Simulation summary

cubic LiTaRuGe in F-43m was studied in PET-OMat-S (machine-learned potential) (remark: without LO-TO splitting), where its highest zone-center phonon frequency equals 427 cm-1.
Within DFT (PBEsol), tetragonal TiAu4 in I4/m (ε_biax = +1.6% in the (110) plane) (remark: without LO-TO splitting) is found to have a highest zone-center phonon frequency of 203 cm-1.
Ta5Si in R-3m was studied in r2SCAN meta-GGA (remark: doubtful: the cells may differ in a second way, such as a distortion that only some of them made, so their differences needn't come from the stated change; without LO-TO splitting), where its highest zone-center phonon frequency equals 488 cm-1.
monoclinic In2Ga2PSb3 in Cm (under 3 GPa pressure) was studied in PET-MAD-S 1.6 (machine-learned potential) (remark: without LO-TO splitting), where its highest zone-center phonon frequency equals 352 cm-1.
Within CHGNet 0.3.0 (machine-learned potential), TiTa2Nb3 in P4/mmm (+3% uniaxial strain along [110], other dimensions held) (remark: without LO-TO splitting) is found to have a highest zone-center phonon frequency of 142 cm-1.
hcp Co in P63/mmc was studied in HSE06 hybrid DFT (remark: doubtful: it relaxed to a cell whose proportions differ from the given one's by over 8%; without LO-TO splitting), where its highest zone-center phonon frequency equals 259 cm-1.
Within PET-MAD-S 1.6 (machine-learned potential), trigonal Cd2OTe in P3m1 (under 1 GPa pressure) (remark: without LO-TO splitting) is found to have a highest zone-center phonon frequency of 437 cm-1.
Within HISS, rhombohedral NaZnCl3 in R-3 (using the NaMnCl3 cell parameters) (remark: without LO-TO splitting) is found to have a highest zone-center phonon frequency of 250 cm-1.
rhombohedral ZnGa4P4S in R3m was studied in DFT (PBEsol) (remark: without LO-TO splitting), where its highest zone-center phonon frequency equals 378 cm-1.
Within BLYP, beta-HgS in F-43m (remark: without LO-TO splitting) is found to have a highest zone-center phonon frequency of 134 cm-1. Experiment gives HgS (F-43m) a highest zone-centre phonon of 177 cm⁻¹ (film, optical spectra).
Within DFT (PBEsol), stannite Cu2ZnGeS4 in I-42m (+0.8% uniaxial strain along [001]) (remark: without LO-TO splitting) is found to have a highest zone-center phonon frequency of 367 cm-1.
Within DFT (PBEsol), NbIrCo in P63/mmc (at 12 GPa) (remark: without LO-TO splitting) is found to have a highest zone-center phonon frequency of 277 cm-1.
Within r2SCAN meta-GGA, orthorhombic MgIr3 in Imm2 (ε_biax = -0.75% in the (001) plane) (remark: without LO-TO splitting) is found to have a highest zone-center phonon frequency of 351 cm-1.
Within r2SCAN meta-GGA, rhombohedral CdZnIn4O8 in R3m (+1.6% biaxial strain in (0001), no Poisson relaxation) (remark: without LO-TO splitting) is found to have a highest zone-center phonon frequency of 605 cm-1.
K2NiF4-type Ca2SiO4 in I4/mmm (+2% biaxial strain in the (100) plane) was studied in HSE06 hybrid DFT (remark: without LO-TO splitting), where its highest zone-center phonon frequency equals 782 cm-1.
rhombohedral PbBrI in R-3m (ε_biax = -1% in the (0001) plane) was studied in HSE06+D3 (remark: without LO-TO splitting), where its highest zone-center phonon frequency equals 135 cm-1.
Within DFT (PBEsol), tetragonal Ru2CuZn in P4mm (remark: without LO-TO splitting) is found to have a highest zone-center phonon frequency of 283 cm-1.
tetragonal TaNb2Mo5 in I4/mmm (ε_biax = -0.5% in the (001) plane) was studied in DFT (PBEsol) (remark: without LO-TO splitting), where its highest zone-center phonon frequency equals 262 cm-1.
Within r2SCAN meta-GGA, Zn4IrCu in I4/mmm (remark: without LO-TO splitting) is found to have a highest zone-center phonon frequency of 280 cm-1.
rhombohedral Hg2Zn3S2Te3 in R3m (+1.5% [1-100]/[11-20] shear strain) was studied in DFT (PBEsol) (remark: without LO-TO splitting), where its highest zone-center phonon frequency equals 308 cm-1.
cubic Pt7Ni in Fm-3m was studied in EAM (force field) (remark: without LO-TO splitting), where its highest zone-center phonon frequency equals 189 cm-1.
hexagonal SrHOI in P63mc (under 6 GPa pressure) was studied in r2SCAN meta-GGA (remark: without LO-TO splitting), where its highest zone-center phonon frequency equals 3727 cm-1.
Within HSE06 hybrid DFT, MgIn2Se4 in I-42m (remark: without LO-TO splitting) is found to have a highest zone-center phonon frequency of 280 cm-1.
Within r2SCAN meta-GGA, monoclinic Tl2ZrBr6 in C2/m (remark: without LO-TO splitting) is found to have a highest zone-center phonon frequency of 222 cm-1.